Simulation summary

crystal, space group, system, expt., functional, result
B2 RhGa, -, (211)-oriented surface, -, DFT (r2SCAN), vacuum work function 4.69 eV
In(SeO4)(OH), Cc, -, -, hybrid DFT (HSE06), calculated direct gap E_g^dir 4.68 eV
"SiO2: α-quartz with 2 N, 1 P and 1 H added, and 1 O and 1 Si removed, in charge state +1, structure 04a622", -, -, -, our DFT code (PBEsol), energy relative to the starting structure -1.84 eV
Th2AuSb3, P-4m2, -, -, DFT (PBE), density 9.95 g/cm3; energy relative to competing phases 62 meV/atom; cohesive energy (E_coh) 4.67 eV/atom; Fermi-level density of states 0.48 per eV per atom
BaRh2B2, Fddd, (101)-oriented surface, -, DFT (r2SCAN), vacuum work function 3.23 eV
Na3ErCl6, P-3c1, -, Na3ErCl6 (P21/c): volume 25.21 Å³/atom (diffraction), "a learned potential, on a structure that the potential relaxed and DFT didn't", "volume of the MLFF-optimized structure without DFT optimization 25.22 Å³/atom; E_f (MLIP energy and geometry, not DFT-relaxed) -2.323 eV/atom; energy relative to competing phases from a machine-learning potential, on a geometry optimized with the potential but not with DFT 7 meV/atom"
Pt2O3Cl2, I4_1, -, -, hybrid DFT (HSE06), calculated direct gap E_g^dir 2.18 eV
Li4PtIn, P6/mmm, -, -, DFT (r2SCAN), density 6.05 g/cm3; energy relative to competing phases -3 meV/atom; cohesive energy (E_coh) 2.86 eV/atom; Fermi-level density of states 0.34 per eV per atom
Cs3RbH4, Im-3m, -, -, r2SCAN+rVV10, net magnetic moment μ 0.00 μB/atom
Cr³⁺ in Rb2NaAlF6, -, -, -, our DFT code and PySCF (cRPA), ⁴A_2 → ²E transition energy 1.546 eV; Stokes shift ΔE_S(⁴T_2) 0.263 eV; emission transition energy 1.546 eV
RbYZnTe3, Pnma, -, -, hybrid DFT (HSE06), calculated direct gap E_g^dir 2.05 eV
ZnBe2O3, Cc, (010) surface, -, DFT (r2SCAN), surface formation energy 1.34 J m-2